Computed values

SnZrO3 [Amm2] by WC -> computed energy band gap 1.95 eV
monoclinic MgWO4, +0.75% uniaxial strain parallel to [100] by DFT (PBEsol) (remark: without LO-TO splitting) -> highest optical phonon frequency at Γ 899 1/cm; vs expt.: unstrained MgWO4 (wolframite, P2/c): highest zone-centre phonon = 916.8 cm⁻¹ (single crystal, Raman scattering)
Hf2InP [P63/mmc] by SevenNet-0 (machine-learned potential) -> Hill-averaged shear modulus GH 36.91 GPa, polycrystalline Young's modulus (Hill) 101.0 GPa, C11 163.6 GPa, C12 108.1 GPa, C13 105.8 GPa, C33 176.1 GPa
Hg2Zn4S3Se3 [P3m1] by TASK -> effective mass of electrons 0.17 m₀
ZrTiTa2N4 [Pmm2], +2% biaxial strain in the (001) plane, other dimensions held by r2SCAN meta-GGA -> density of states N(E) averaged over approximately EF ± 0.2 eV 0.356 states/eV per atom, energy relative to the unstrained structure 19.07 meV atom⁻¹, mean in-plane stress (negative in compression) 13.88 GPa
V4NO [I41md] by vdW-DF2 -> density of states N(E) averaged over approximately EF ± 0.4 eV 0.959 states/eV per atom
C9H5N [P-1], at 1 GPa by r2SCAN+D3(BJ) -> d_max from C to its first coordination shell 1.408 Å, ΔV/V0 -7.666 %
Ti2MnAu9 [P4/mmm] by r2SCAN meta-GGA -> K0 141 GPa
Zr2Nb2FeCo [P4212] by PET-OMat-S (machine-learned potential) -> cell volume per atom 17.0 Å3/atom
TaPt2Se3Te3 [Cm], under 4 GPa by DFT-LDA (remark: doubtful: the average over energy may be far from the value at the Fermi level itself, and can even change the other way) -> density of states N(E) averaged over approximately EF ± 0.2 eV 0.495 states/eV per atom
AgAl2Se4 [P-42m], fixed AgAl2Te4 cell by DFT (PBEsol) -> K0 13 GPa
CaAg2GeS4 [I-42m] by r2SCAN meta-GGA -> E_form -0.82 eV/atom
C6H22Br4N2Sn [P-1], under 1 GPa by r2SCAN+D3(BJ) (remark: without LO-TO splitting) -> highest optical phonon frequency at Γ 3199 1/cm
C4H12Cl6O4Ta2 [P-1] by HSE06+D3 -> cell volume per atom 13.9 Å3/atom
NbRu4Al3 [Cmmm] by DFT-LDA (remark: doubtful: it includes the strain energy of another functional's geometry) -> E_form -0.63 eV/atom
Ag2NiRhAl2 [P4mm], under 5 GPa by DFT-LDA -> computed energy band gap 0.00 eV